HISS run on Co-Sn compound Co₂Sn₃ in P6₃/mmc, (0001) surface, film thickness 12.6 Å finished: computed VBM–CBM gap = 0.00 eV
EAM (force field) run on Fe2Ni3Cu in P4/mmm finished: lowest zone-centre optic mode frequency (negative when imaginary) = 99.21 cm⁻¹
HISS run on potassium sodium scandium bromide KNa₂ScBr₆ in R3, zirconium-on-scandium substitution, 1 out of 4 finished: computed largest spacing between adjacent energy levels near the Fermi level = 2.994 eV, computed energy gap between occupied and unoccupied states = 2.431 eV, net spin magnetisation per cell = 1 Bohr magnetons, largest atomic spin magnetic moment = 0.727 Bohr magnetons
G0W0+BSE run on tellurium dioxide in Pmc2₁ finished: reflectance at 589 nm = 15.97 %, n(589 nm) = 2.331 [measured: TeO2 (phase not stated): refractive index = 2.26 (single crystal, at 630 nm, anomalous Bragg diffraction geometry)]
LDA run on NaCl-type scandium phosphide finished: DOS within ~0.4 eV of EF = 0.148 states/eV per atom
HSE06 run on chromium disilicide in Fddd, (010) surface, film thickness 9.5 Å (remark: doubtful) finished: computed VBM–CBM gap = 0.00 eV [measured: bulk CrSi2 (hexagonal C40, P6222): band gap = 0.4 eV (quoted from earlier experiments)]
r²SCAN run on Ti-Nb-Zn-Sn compound TiNbZnSn in Pmmm, lead-on-tin substitution, 1 out of 8 finished: a = 3.967 angstrom, b = 4.067 angstrom, cell parameter along the c axis = 4.311 angstrom, mean distance between the dopant and its 12 nearest neighbours = 2.933 angstrom, ΔV/V (per-atom volumes) = 0.453 %
LDA run on Sc₂SiS in R3̄m (remark: doubtful: it includes the strain energy of another functional's geometry) finished: heat of formation = -1.44 eV/atom
PBEsol run on cristobalite-like germanium diselenide in I4̄2d finished: a = 5.777 angstrom, cell parameter along the c axis = 9.624 angstrom [measured: a = 5.731, c = 9.691 Å (powder X-ray diffraction)]
HSE06 run on Ga₃AlPAs₃ in Pc, neutral gallium interstitial, 32-atom supercell finished: computed largest spacing between adjacent energy levels near the Fermi level = 0.457 eV, computed energy gap between occupied and unoccupied states = 0.000 eV
r²SCAN run on indium gallium aluminum nitride InGa₃Al₂N₆ in P31m finished: heat of formation = -0.88 eV/atom
HSE06 run on Hf-Mo-Ru compound Hf₅MoRu₄ in P4/mmm, (101) surface, film thickness 9.5 Å finished: work function = 3.61 eV
EAM (force field) run on Ti-Ni-Cu compound TiNi₅Cu₂ in I4/mmm, (100) surface, film thickness 3.6 Å finished: surface energy σ = 1.74 J/m²
r²SCAN+SOC run on Zr₅C₃N₂ in C2/m finished: DOS within ~0.4 eV of EF = 0.225 states/eV per atom
LDA run on delta-Al₃Ni₂ in P3̄m1, (112̄0) surface, film thickness 8.0 Å finished: work function = 4.91 eV
MACE-MPA-0 (machine-learned potential) run on Ce2Co3IrB4C2 in C222 finished: G_VRH = 71.91 GPa, Hill Young's modulus EH = 191.0 GPa, highest zone-center phonon frequency of the computed cell = 1010 cm⁻¹, ΔH_mix relative to CeIr₂B₂C (I4/mmm) and CeCo₂B₂C (I4/mmm) = -9.850 meV per atom, Poisson's ratio (Hill) = 0.328, polycrystalline longitudinal elastic wave velocity vl = 5.667 km/s
PBEsol run on Cr-Ir-Al compound CrIrAl₂ in Fm3̄m, (110) surface, film thickness 6.4 Å finished: mean nearest-neighbour (NN) spacing = 2.554 angstrom, height difference between the highest and lowest nuclei in the film = 4.467 angstrom, minimum distance between any two atoms = 2.501 angstrom
r²SCAN run on Ta-Au compound Ta₈Au in I4/mmm, (001) surface, film thickness 6.8 Å finished: surface energy σ = 2.94 J/m²
r²SCAN run on Si₇CGe₆ in R3 finished: a = 10.01 angstrom, cell parameter along the c axis = 9.294 angstrom
HSE06+D3(BJ) run on HfTaSe₂Te₂ in C2/m finished: DOS within ~0.4 eV of EF = 0.366 states/eV per atom
r²SCAN run on Ge₃Se₂Te in P2₁/m, (010) surface, film thickness 10.1 Å finished: ionisation energy = 4.79 eV
r²SCAN run on francium selenide Fr₂Se₃ in Cc, neutral vacancy on the francium sublattice (7-fold site), 30-atom supercell finished: net spin magnetisation per cell = 1 Bohr magnetons, largest atomic spin magnetic moment = 0.116 Bohr magnetons
r²SCANh run on barium platinum oxide Ba₄PtO₆ in R3̄c, indium-on-platinum substitution, 1 out of 4 (remark: doubtful: the moment doesn't fit the electron count, so bands are partly filled on this k-mesh) finished: computed largest spacing between adjacent energy levels near the Fermi level = 2.951 eV, computed energy gap between occupied and unoccupied states = 0.000 eV, net spin magnetisation per cell = 0.750 Bohr magnetons, largest atomic spin magnetic moment = 0.118 Bohr magnetons
PET-OMat-S (machine-learned potential) run on HfPdAu2 in Pmmn (remark: without LO-TO splitting) finished: highest optical phonon frequency at Γ = 156 cm⁻¹